DFT results

When the (11-20) face of TaMoCN (P3m1, no. 156) (d<sub>slab</sub> = 7.3 Å) is calculated with r²SCAN, the E<sub>vac</sub> − E<sub>F</sub> is 3.80 eV.
When a 2D form of TaS<sub>2</sub> is calculated with revPBE, the E<sub>vac</sub> − E<sub>F</sub> is 5.02 eV.
We ran GGA-PBEsol on the (010) face of FeNiB (Ima2, no. 46) (d<sub>slab</sub> = 10.0 Å) and found that its E<sub>vac</sub> − E<sub>F</sub> is 4.05 eV.
We ran DFT-LDA on a (010)-oriented film of TiRe (film thickness ~9 Å, {110}-oriented with respect to the parent cubic axes, Nb in place of the outermost Ti) and found that its E<sub>vac</sub> − E<sub>F</sub> is 5.05 eV.
We ran GGA-PBEsol on the (100) face of Hf<sub>4</sub>ZrC<sub>5</sub> (C2/m, no. 12) (d<sub>slab</sub> = 4.7 Å) and found that its E<sub>vac</sub> − E<sub>F</sub> is 4.01 eV.
When the (110) surface of Co2CdSi (P4/mmm) (3.9 Å film) is calculated with GGA-PBEsol, the E<sub>vac</sub> − E<sub>F</sub> is 4.62 eV.
When the (001) face of CoAl<sub>5</sub> (P2/m, no. 10) (d<sub>slab</sub> = 6.5 Å) is calculated with GGA-PBEsol, the E<sub>vac</sub> − E<sub>F</sub> is 4.17 eV.
We ran r²SCAN on the (111) face of pyrite-type PdSe<sub>2</sub> (d<sub>slab</sub> = 11.0 Å) and found that its E<sub>vac</sub> − E<sub>F</sub> is 5.61 eV. In experiments on PdSe2 (puckered pentagonal layered, Pbca), the work function is 4.88 eV (film, 20 layers, Kelvin probe force microscopy).
When the (110) face of L10 PdPt (d<sub>slab</sub> = 13.6 Å) is calculated with r²SCAN, the E<sub>vac</sub> − E<sub>F</sub> is 5.42 eV.
When the (010) face of loellingite FeAs<sub>2</sub> (d<sub>slab</sub> = 9.0 Å) is calculated with WC (remark: doubtful), the E<sub>vac</sub> − E<sub>F</sub> is 4.97 eV.
We ran GGA-PBE on the (110) face of HfZrC<sub>2</sub> (P4/mmm, no. 123) (d<sub>slab</sub> = 9.3 Å) and found that its E<sub>vac</sub> − E<sub>F</sub> is 4.14 eV.
We ran GGA-PBEsol on the (001) face of InGaBi<sub>2</sub> (P-4m2, no. 115) (d<sub>slab</sub> = 19.2 Å) and found that its E<sub>vac</sub> − E<sub>F</sub> is 4.32 eV.
When Te replacing Br (TeBr) in a sheet of Ca<sub>2</sub>CuO<sub>2</sub>Br<sub>2</sub> (1 of 8 replaced) is calculated with GGA-PBEsol (remark: doubtful), the E<sub>vac</sub> − E<sub>F</sub> is 5.69 eV.
We ran r²SCAN+SOC on the (100) face of WMo<sub>3</sub>C<sub>4</sub> (Imm2, no. 44) (d<sub>slab</sub> = 7.2 Å) and found that its E<sub>vac</sub> − E<sub>F</sub> is 4.36 eV.
When a sheet of TaMo3S8 is calculated with GGA-PBEsol, the E<sub>vac</sub> − E<sub>F</sub> is 5.93 eV.
When a sheet of PbSiAs2 (R3m) (2 layers) is calculated with DFT-LDA (remark: doubtful), the E<sub>vac</sub> − E<sub>F</sub> is 4.01 eV.